Calculated properties

According to r2SCAN, a sheet of GeS (on the lattice of SnS) (remark: doubtful: it relaxed to a cell whose proportions differ from the given one's by over 8%) has a hole mass (harmonic mean over directions) of 0.894 m_e. According to LDA, ordered Sr0.5Ca0.5CO3 (Pmc21, #26) (+2.25% biaxial strain in the (001) plane) (remark: doubtful) has a hole mass (harmonic mean over directions) of 3.617 m_e. At the rev-vdW-DF2 level, PbZnS2 (R-3m) (-3% biaxial strain in the (0001) plane) shows a hole mass (harmonic mean over directions) of 0.324 m_e, an energy relative to the unstrained cell of 13.20 meV/atom and a mean in-plane stress, positive in tension of -2.841 GPa. According to PBEsol, ordered RbCaCl2.5Br0.5 (Cmmm, #65) (remark: doubtful) has a hole mass (harmonic mean over directions) of 1.570 m_e. According to PBEsol, LuScSi2O7 (C2, #5) (+3% biaxial strain in the (001) plane, other dimensions held) (remark: doubtful) has a hole mass (harmonic mean over directions) of 2.148 m_e. At the rSCAN level, gamma-P3N5 (-1.2% biaxial strain in the (001) plane) shows a hole mass (harmonic mean over directions) of 1.016 m_e, an energy relative to the unstrained cell of 5.507 meV/atom and a mean in-plane stress, positive in tension of -7.595 GPa. According to PBEsol, YSc2AlN4 (C2) (+1.5% biaxial strain in the (100) plane, other dimensions held) (remark: doubtful: the gap is so narrow that the bands may be inverted) has a hole mass (harmonic mean over directions) of 0.329 m_e. According to PBEsol, Fe2Se3O9 (P63/m) (+3% uniaxial strain along [0001]) (remark: not the ground state; doubtful) has a hole mass (harmonic mean over directions) of 3.198 m_e. According to PBEsol, ordered Mg0.5Zn0.5SiN2 (Pc, #7) (at 10 GPa) has a hole mass (harmonic mean over directions) of 1.108 m_e. According to r2SCAN, HfTi3O8 (C2/m) has a hole mass (harmonic mean over directions) of 2.477 m_e. At the LDA level, the gallium yttrium nitride Ga5YN6 (P3m1, #156) shows a hole mass (harmonic mean over directions) of 0.620 m_e. At the PBEsol level, ordered Cd0.5Zn0.5Al2O4 (F-43m, #216) (remark: doubtful) shows a hole mass (harmonic mean over directions) of 0.885 m_e. According to PBE, YScSi2O7 (C2) (remark: doubtful) has a hole mass (harmonic mean over directions) of 2.443 m_e. At the LAK level, Sr2HgB2O6 (R-3m, #166) (-3% biaxial strain in the (0001) plane, other dimensions held) (remark: doubtful) shows a hole mass (harmonic mean over directions) of 1.268 m_e. At the PBE level, Zn2NBr (Pnma) (-2.4% biaxial strain in the (100) plane) (remark: doubtful) shows a hole mass (harmonic mean over directions) of 0.762 m_e. According to r2SCAN, PbBiFeTiO6 (Imm2) (-1% biaxial strain in the (100) plane) has a hole mass (harmonic mean over directions) of 0.529 m_e, a largest spin moment on one atom of 4.021 μB, an energy relative to the unstrained cell of 1.980 meV/atom and a mean in-plane stress, positive in tension of -2.003 GPa. According to r2SCAN+D3(BJ), ordered SnSe1.25S0.75 (Cm, #8) has a hole mass (harmonic mean over directions) of 0.764 m_e. At the r2SCAN level, YSiGeNbO8 (I-4m2, #119) shows a hole mass (harmonic mean over directions) of 2.986 m_e. At the PBEsol level, Mg3Al2N4 (C2/c) (+1.2% uniaxial strain along [100]) (remark: doubtful) shows a hole mass (harmonic mean over directions) of 0.755 m_e. At the AM05 level, SnSiO4 (P21) (+1.2% uniaxial strain along [100]) shows a hole mass (harmonic mean over directions) of 4.499 m_e. At the LDA level, SrPbTiSnO6 (Pmm2, #25) (-3% biaxial strain in the (001) plane) shows a hole mass (harmonic mean over directions) of 0.527 m_e and a mean in-plane stress, positive in tension of -9.072 GPa. According to PBE, Cs2TiCl6 (Fm-3m) (at 6 GPa) (remark: doubtful) has a hole mass (harmonic mean over directions) of 1.464 m_e. When unstrained MoS2 (2H, P63/mmc) is measured, the hole mass is 0.8 m_e (in the basal plane, 20 K, ARPES). At the PBE+D3(BJ) level, rhombohedral MoS2 (+2.4% uniaxial strain along [11-20], other dimensions held) shows a hole mass (harmonic mean over directions) of 0.649 m_e, an energy relative to the unstrained cell of 6.365 meV/atom and a uniaxial stress, positive in tension of 5.096 GPa. At the r2SCAN level, ZrSiC2 (R3m, #160) (on the lattice of TiSiC2) shows a hole mass (harmonic mean over directions) of 0.692 m_e.